Benchmark for Eu3AuO6 (P-1)

Volume
- calculated, r2SCAN meta-GGA: 14.26 Å³/atom
- experiment: 14.30 Å³/atom (diffraction)